Simulation summary

Task: estimate the PBEsol result for Sr3SSe2 in P-3m1 (remark: without LO-TO splitting).
Answer: highest zone-center phonon frequency 231 cm⁻¹

Task: estimate the PET-OMat-S (machine-learned potential) result for MgCd5Se4Te2 in P3m1 (remark: without LO-TO splitting).
Answer: highest zone-center phonon frequency 246 cm⁻¹

Q: What does PBEsol give for MgZn₅O₆ in P3m1 (remark: without LO-TO splitting)?
A: The highest zone-center phonon frequency is 597 cm⁻¹.

Task: estimate the PET-OMat-S (machine-learned potential) result for Hf₆CdAg₅ in Cmm2 (remark: without LO-TO splitting).
Answer: highest zone-center phonon frequency 163 cm⁻¹

Task: estimate the HSE06 result for NbGe2 in Fddd (remark: without LO-TO splitting).
Answer: highest zone-center phonon frequency 289 cm⁻¹

Q: What does r2SCAN give for B₂PAs in P4̄m2 (at 8 GPa) (remark: without LO-TO splitting)?
A: The highest zone-center phonon frequency is 806 cm⁻¹.

Task: estimate the PBEsol result for Ra2LaSbO6 in R-3 (+1.5% uniaxial strain along [11-20]) (remark: without LO-TO splitting).
Answer: highest zone-center phonon frequency 696 cm⁻¹

Task: estimate the r2SCAN+D3(BJ) result for BeTe in R3̄m (remark: without LO-TO splitting).
Answer: highest zone-center phonon frequency 476 cm⁻¹
In experiments on BeTe (F-43m), the highest zone-centre phonon is 461 cm⁻¹ (film, Raman scattering).

Q: What does PBEsol give for Sc₄PAs₃ in Cmmm (-3% uniaxial strain along [010]) (remark: without LO-TO splitting)?
A: The highest zone-center phonon frequency is 348 cm⁻¹.

Q: What does r2SCAN give for Ni₅Ge in Cmmm (remark: without LO-TO splitting)?
A: The highest zone-center phonon frequency is 289 cm⁻¹.

Q: What does PBEsol give for RhPt₃ in Pmmm (remark: without LO-TO splitting)?
A: The highest zone-center phonon frequency is 210 cm⁻¹.

Task: estimate the HSE06 result for NiIn2 in Fm-3m (-1% biaxial strain in the (001) plane) (remark: without LO-TO splitting).
Answer: highest zone-center phonon frequency 185 cm⁻¹

Task: estimate the SevenNet-l3i5 (machine-learned potential) result for MgIn₂HfO₆ in R3 (-1.5% uniaxial strain along [11-20]) (remark: without LO-TO splitting).
Answer: highest zone-center phonon frequency 640 cm⁻¹

Q: What does PET-MAD-S 1.6+D3(BJ) (machine-learned potential) give for Al₆N₅P in P31m (remark: without LO-TO splitting)?
A: The highest zone-center phonon frequency is 740 cm⁻¹.

Task: estimate the r2SCAN result for ZnHg₄SSeTe₃ in Cm (remark: without LO-TO splitting).
Answer: highest zone-center phonon frequency 242 cm⁻¹

Q: What does PBEsol give for Zr₄O₂SbS in P6̄m2 (remark: without LO-TO splitting)?
A: The highest zone-center phonon frequency is 417 cm⁻¹.

Q: What does HSE03 give for MgCd₃S₃Se in P3m1 (remark: without LO-TO splitting)?
A: The highest zone-center phonon frequency is 323 cm⁻¹.

Q: What does r2SCAN give for PdAuZn in I4mm (+2.25% biaxial strain in the (001) plane, other dimensions held) (remark: without LO-TO splitting)?
A: The highest zone-center phonon frequency is 174 cm⁻¹.

Task: estimate the Stillinger-Weber (force field) result for Hg3ZnTe4 in R3m (remark: without LO-TO splitting).
Answer: highest zone-center phonon frequency 262 cm⁻¹

Task: estimate the PET-OMAD-S (machine-learned potential) result for MgV₄GaC₂ in P6̄m2 (remark: without LO-TO splitting).
Answer: highest zone-center phonon frequency 711 cm⁻¹

Q: What does PBEsol give for Ti₂Cd in I4/mmm (on the lattice of Ti2Zn) (remark: without LO-TO splitting)?
A: The highest zone-center phonon frequency is 326 cm⁻¹.

Q: What does EAM (force field) give for PtNi₂ in Cmcm (remark: without LO-TO splitting)?
A: The highest zone-center phonon frequency is 271 cm⁻¹.

Q: What does HSE06 give for MoIr₂Cu in I4/mmm (remark: without LO-TO splitting)?
A: The highest zone-center phonon frequency is 222 cm⁻¹.

Q: What does PBEsol give for Ti₂FeIr₂PdAl₂ in P4̄m2 (remark: without LO-TO splitting)?
A: The highest zone-center phonon frequency is 356 cm⁻¹.